Computed values

PBE run on L10 AuAg(101) slab, 9.6 Å film finished: work function = 4.85 eV
r2SCAN run on In1 N3 Sc1 Y1(010) slab (Imm2, #44), 4.7 Å film finished: mean distance to the nearest neighbour = 2.253 Å, distance between the film's outermost nuclei = 2.590 Å, shortest distance between two atoms = 2.159 Å
PBE run on karrooite (MgTi2O5) (Cmcm) finished: lattice constant a = 3.758 Å, lattice constant b = 9.821 Å, lattice constant c = 10.12 Å, density = 3.558 g/cm³, mean distance to the nearest neighbour = 1.902 Å, shortest distance between two atoms = 1.816 Å [observed: a = 3.745, b = 9.749, c = 9.991 Å (powder XRD, on the paper's own axes), density 3.66 g/cm³ (theoretical full density)]
SCAN run on FeSi-type RuSi (P213), (001) surface, 11.7 Å film (remark: doubtful: it includes the strain energy of another functional's geometry) finished: surface energy = 2.35 J/m²
BLYP run on CuPt-ordered GaAlAs2 (R3m), (11-20) surface, 8.0 Å film finished: electron affinity = 3.63 eV
r2SCAN+D3(BJ) run on WMoSSe3 (Cm), sheet, 2 layers (remark: doubtful) finished: mean electron effective mass = 0.51 electron masses
PET-OMat-S (machine-learned potential) run on zinc blende InP (F-43m, #216) finished: shear modulus (Hill average) = 30.69 GPa, Young's modulus (Hill average) = 78.30 GPa, elastic constant C11 = 84.84 GPa, elastic constant C12 = 44.77 GPa, elastic constant C44 = 40.86 GPa, Poisson's ratio (Hill average) = 0.276 [observed: shear modulus 34 GPa, Young's modulus 86 GPa, C11 101.1 GPa (zincblende, 300 K), C12 57.6 GPa (cubic ZnS structure), C44 46 GPa, Poisson's ratio 0.292 (isotropic average of measured elastic constants)]
PBEsol run on rock-salt SnSe (Fm-3m) finished: volume = 26.3 Å³ per atom [observed: volume 27.27 Å³/atom (diffraction)]